First-principles data

r²SCAN gives Au2Ge2ScY in No. 156 (remark: without LO-TO splitting) a highest-frequency Γ mode without LO–TO splitting of 233 1/cm.
PET-MAD-S 1.6 (machine-learned potential) gives Pb5C4Ge in I-4m2 a V/N of 21.3 Å3/atom.
GGA-PBEsol predicts that Ti3W5 in No. 115 has a softest optical mode frequency at q = 0 (negative if unstable) of 82.80 1/cm, a phonon-induced electrical resistivity parallel to the basal plane at room temperature of 77.53 micro-ohm cm, a ρc (phonon-limited, 300 K) of 114.3 micro-ohm cm, an EPC constant λ of 0.826 and an electron mean free path at room temperature of 1.782 nm.
PET-OMat-S (machine-learned potential) gives Cr2AlB2 in Cmmm a V/N of 9.4 Å3/atom.
MS-B86bl predicts that Cr3Si-type PtTi3 (+1% isotropic strain within the (111) plane) has an electronic density of states near the Fermi level (within about 0.2 eV) of 1.218 states/eV per atom, an energy relative to the unstrained structure of 1.785 meV/atom and a mean in-plane stress σ∥ (positive = tensile) of 2.235 GPa.
optB88-vdW gives Ag2AuCa3Pt3Sr3 in No. 5 (+2.4% isotropic strain within the (100) plane) a V/N of 27.2 Å3/atom.
r2SCAN+D3(BJ) gives 3R-tungsten(IV) sulfide in No. 160 (uniaxial [11-20] strain of -0.5%) an energy relative to the unstrained structure of 0.361 meV/atom and a uniaxial normal stress (compression negative) of -1.227 GPa.
GGA-PBEsol predicts that C2CaRh2 in No. 70 (remark: without LO-TO splitting) has a highest-frequency Γ mode without LO–TO splitting of 761 1/cm.
In the lab, unstrained ZnGeAs2 (I-42d) shows a volume of 22.40 Å³/atom (diffraction). r²SCAN predicts that chalcopyrite ZnGeAs2 in I-42d (-2% uniaxial strain along [100]) has a V/N of 22.4 Å3/atom.
r2SCAN0 predicts that AgGaO8Se2 in No. 12 (constrained to the AgInSe2O8 lattice) has a calculated smallest valence-to-conduction band gap at the same k-point of 4.250 eV.
In experiments on Ta2O5 (phase not stated), the refractive index is 2.24 (single crystal, at 514.5 nm). HSE06+BSE gives B-tantalum(V) oxide in No. 15 an Eb (lowest direct exciton) of 0.495 eV, a first bright exciton energy EX of 4.411 eV and a real part of the complex refractive index at 589 nm with excitonic effects of 2.408.
r²SCAN predicts that AgAl7 in No. 225 has an EPC constant λ of 0.403 and an electron mean free path at room temperature of 14.07 nm.
HSE gives BeCd3Te4 in No. 38 a calculated smallest valence-to-conduction band gap at the same k-point of 1.843 eV.
MACE-MPA-0+D3(BJ) (machine-learned potential) gives AlCl6CsPb in No. 149 a V/N of 34.2 Å3/atom.
MACE-MPA-0 (machine-learned potential) gives KFeO6Cl in P312 a Voigt–Reuss–Hill shear modulus of 15.15 GPa, an isotropic Young's modulus in the Voigt–Reuss–Hill (VRH) scheme of 39.82 GPa, a second-order elastic constant C11 of 98.42 GPa, a second-order elastic constant C12 of 60.96 GPa, a second-order elastic constant C13 of 2.56 GPa and a second-order elastic constant C33 of 44.75 GPa.
r²SCAN gives AlLa3Li3Mg2Y3 in No. 44 an enthalpy of formation of -0.07 eV atom⁻¹.
r²SCAN predicts that ordered Hf0.75Ti0.25Se2 in No. 1 has an average electron effective mass of 1.00 m_e.
GGA-PBEsol gives CaSb2Sr2 in No. 36 a calculated electronic band gap of 0.87 eV.
GGA-PBEsol gives BaMo2O6Pb in No. 225 a K0 of 203 GPa.
r²SCAN predicts that Sr2SeH2 in I4/mmm has an average electron effective mass of 0.45 m_e.
r2SCAN+rVV10 predicts that SnGeO2 in P4mm (-4.5% biaxial strain in the (001) plane) has a V/N of 14.3 Å3/atom.
HSE predicts that GaPdZr in No. 187 (constrained to the NbPdGa lattice) (remark: doubtful) has an electronic density of states near the Fermi level (within about 0.2 eV) of 0.425 states/eV per atom.
r²SCAN predicts that AgPtZr in No. 107 has a second-order elastic constant C13 of 105.3 GPa, a second-order elastic constant C33 of 246.0 GPa, a second-order elastic constant C44 of 61.95 GPa and an isotropic Poisson ratio (VRH) of 0.330.
GGA-PBEsol gives Sb2Ti6Zn in No. 189 (remark: without LO-TO splitting) a highest-frequency Γ mode without LO–TO splitting of 306 1/cm.